Experiment gives unstrained WC (P-6m2) a volume of 10.38 Å³/atom (diffraction). r²SCAN predicts that hexagonal WC (space group P-6m2) (+2.4% uniaxial strain along [0001]) has a volume of 11 Å³ per atom.

PBEsol predicts that Al2NP (space group R-3m) has a volume of 12 Å³ per atom.

Measurements on AlH3 (Pnnm) at ambient pressure find a volume of 9.52 Å³/atom (293 K, diffraction). PBEsol predicts that alpha-AlH3 (at 1.5 GPa) has a volume of 8 Å³ per atom.

Experiment gives ZnSe (P63mc) a volume of 22.39 Å³/atom (diffraction). WC predicts that hexagonal ZnSe has a volume of 23 Å³ per atom.

Experimentally, LiI (Fm-3m) has a volume of 27.00 Å³/atom (diffraction). BLYP gives wurtzite LiI a volume of 35 Å³ per atom.

LDA gives CaCuP (space group P6_3/mmc) a volume of 17 Å³ per atom.

PBEsol gives ScAuGa (space group P6_3mc) a volume of 18 Å³ per atom.

When Ta (Im-3m) is measured, the volume is 18.06 Å³/atom (diffraction). MACE-MPA-0 (machine-learned potential) gives bcc Ta a volume of 18 Å³ per atom.

r²SCAN predicts that Hf2Ge (space group I4/mcm) has a volume of 19 Å³ per atom.

vdW-DF predicts that CuAgI2 (space group P-4m2) has a volume of 35 Å³ per atom.

Experiment gives Zn (P63/mmc) a volume of 15.21 Å³/atom (diffraction). WC gives hexagonal close-packed Zn a volume of 14 Å³ per atom.

As measured, AlN (P63mc) at ambient pressure has a volume of 10.43 Å³/atom (diffraction). LDA predicts that wurtzite AlN (space group P63mc) (at 20 GPa) has a volume of 9 Å³ per atom.

Measurements on CaO (Fm-3m) at ambient pressure find a volume of 13.94 Å³/atom (298 K, diffraction). rigid-ion Morse (force field) gives rock-salt CaO (space group Fm-3m) (at 4 GPa) a volume of 13 Å³ per atom.

PBEsol predicts that D022 TiAl3 (space group I4/mmm) has a volume of 16 Å³ per atom.

In experiments on LuRu2Si2 (I4/mmm), the volume is 16.06 Å³/atom (diffraction). SevenNet-0 (machine-learned potential) gives LuRu2Si2 (space group I4/mmm) a volume of 16 Å³ per atom.

PET-MAD-S 1.6 (machine-learned potential) predicts that Mg2Sb (space group Fm-3m) has a volume of 27 Å³ per atom.